Within PBEsol, cubic SnRb₂Br₆ is found to have a Poisson's ratio (Hill average) of 0.281, a longitudinal speed of sound in a polycrystal of 2.255 km/s, a transverse speed of sound in a polycrystal of 1.245 km/s and an elastic Debye temperature of 128.3 K. zinc-blende BeSe in F-43m was studied in PBEsol, where its Poisson's ratio (Hill average) equals 0.226, its longitudinal speed of sound in a polycrystal equals 5.920 km/s, its transverse speed of sound in a polycrystal equals 3.524 km/s and its elastic Debye temperature equals 452.9 K. Within PBE, rock salt PbTe in Fm3̄m, No. 225 is found to have a Poisson's ratio (Hill average) of 0.241, a longitudinal speed of sound in a polycrystal of 3.006 km/s, a transverse speed of sound in a polycrystal of 1.757 km/s and an elastic Debye temperature of 177.0 K. Measurements on it find a Poisson's ratio of 0.26, a longitudinal speed of sound of 2910 m/s (300 K, ultrasonic pulse-echo), a transverse speed of sound of 1.61 km/s (rock-salt, ultrasonic) and a Debye temperature of 135.9 K (diffraction, average of cation and anion sublattice values from atomic displacements, laboratory powder XRD). Within PBEsol, CaPb3 in Pm-3m is found to have a Poisson's ratio (Hill average) of 0.311, a longitudinal speed of sound in a polycrystal of 2.691 km/s, a transverse speed of sound in a polycrystal of 1.410 km/s and an elastic Debye temperature of 153.4 K. vacancy-ordered double perovskite SnCs₂Br₆ was studied in PBEsol, where its Poisson's ratio (Hill average) equals 0.265, its longitudinal speed of sound in a polycrystal equals 2.060 km/s, its transverse speed of sound in a polycrystal equals 1.164 km/s and its elastic Debye temperature equals 117.8 K. Ca3GeAs in Pm-3m was studied in PBE, where its Poisson's ratio (Hill average) equals 0.256, its longitudinal speed of sound in a polycrystal equals 4.640 km/s, its transverse speed of sound in a polycrystal equals 2.657 km/s and its elastic Debye temperature equals 273.0 K. antifluorite Li₂Te in Fm3̄m, No. 225 (4.5 GPa) was studied in PBEsol, where its Poisson's ratio (Hill average) equals 0.292, its longitudinal speed of sound in a polycrystal equals 4.256 km/s, its transverse speed of sound in a polycrystal equals 2.309 km/s and its elastic Debye temperature equals 284.2 K. Ti3AlC in Pm-3m was studied in PBEsol, where its Poisson's ratio (Hill average) equals 0.228, its longitudinal speed of sound in a polycrystal equals 8.475 km/s, its transverse speed of sound in a polycrystal equals 5.028 km/s and its elastic Debye temperature equals 684.5 K. Experiment gives it a Poisson's ratio of 0.25 (powder). cubic K₂S in Fm3̄m, No. 225 (2 GPa) was studied in PBEsol, where its Poisson's ratio (Hill average) equals 0.345, its longitudinal speed of sound in a polycrystal equals 4.584 km/s, its transverse speed of sound in a polycrystal equals 2.227 km/s and its elastic Debye temperature equals 239.7 K. cubic RuPdGe in F4̄3m, No. 216 was studied in PBEsol, where its Poisson's ratio (Hill average) equals 0.372, its longitudinal speed of sound in a polycrystal equals 5.175 km/s, its transverse speed of sound in a polycrystal equals 2.336 km/s and its elastic Debye temperature equals 313.8 K. ZnO in F-43m was studied in PET-OMAD-S (machine-learned potential), where its Poisson's ratio (Hill average) equals 0.376, its longitudinal speed of sound in a polycrystal equals 5.824 km/s, its transverse speed of sound in a polycrystal equals 2.593 km/s and its elastic Debye temperature equals 382.7 K. As measured, ZnO (P63mc) has a transverse speed of sound of 2.84 km/s (293 K). As measured, ZnO (hexagonal, point group 6mm, P63mc) has a longitudinal speed of sound of 6400 m/s (single crystal, extensional mode). As measured, ZnO (wurtzite, P63mc) has a Poisson's ratio of 0.356 (Voigt average from measured single-crystal stiffnesses) and a Debye temperature of 419.1 K (298 K, from elastic constants, Hill average of single-crystal elastic constants, ultrasonic pulse). rock-salt ScS in Fm-3m was studied in PBEsol, where its Poisson's ratio (Hill average) equals 0.277, its longitudinal speed of sound in a polycrystal equals 7.092 km/s, its transverse speed of sound in a polycrystal equals 3.937 km/s and its elastic Debye temperature equals 506.8 K. zinc blende InP in F4̄3m, No. 216 was studied in PBEsol, where its Poisson's ratio (Hill average) equals 0.293, its Vickers hardness (empirical estimate) equals 4.837 GPa, its longitudinal speed of sound in a polycrystal equals 4.792 km/s, its transverse speed of sound in a polycrystal equals 2.594 km/s and its elastic Debye temperature equals 293.1 K. Experiment gives it a Poisson's ratio of 0.369 (zincblende, single crystal, 300 K, stress and transverse strain within {111} plane, from measured elastic constants, ultrasonic wave velocities), a Vickers hardness of 4.35 GPa (sphalerite, 50 g load), a longitudinal speed of sound of 5.13 km/s (zincblende, 300 K), a transverse speed of sound of 3.103 km/s (zincblende, 300 K, one of two shear modes) and a Debye temperature of 420 K. Within PBEsol, antiperovskite InLu₃N is found to have a Poisson's ratio (Hill average) of 0.198, a longitudinal speed of sound in a polycrystal of 4.358 km/s, a transverse speed of sound in a polycrystal of 2.673 km/s and an elastic Debye temperature of 324.8 K. Within PBE, rock salt MgO is found to have a Poisson's ratio (Hill average) of 0.189, a longitudinal speed of sound in a polycrystal of 9.399 km/s, a transverse speed of sound in a polycrystal of 5.824 km/s and an elastic Debye temperature of 899.0 K. In experiments on it, the Poisson's ratio is 0.175 (cubic, 293 K, polycrystal average from single-crystal data), the longitudinal speed of sound is 9.709 km/s (rock salt, 293 K, Hill average of single-crystal constants, resonance), the transverse speed of sound is 6.04 km/s (isotropic average) and the Debye temperature is 946 K (periclase, single crystal). Within LDA, fcc Ir in Fm-3m is found to have a Poisson's ratio (Hill average) of 0.244, a longitudinal speed of sound in a polycrystal of 5.673 km/s, a transverse speed of sound in a polycrystal of 3.301 km/s and an elastic Debye temperature of 454.1 K. Experiment gives Ir (Fm-3m) a Poisson's ratio of 0.262 (fcc, 298 K, annealed), a longitudinal speed of sound of 5.416 km/s (cubic, 0 K), a transverse speed of sound of 3050 m/s (fcc) and a Debye temperature of 420 K (cubic).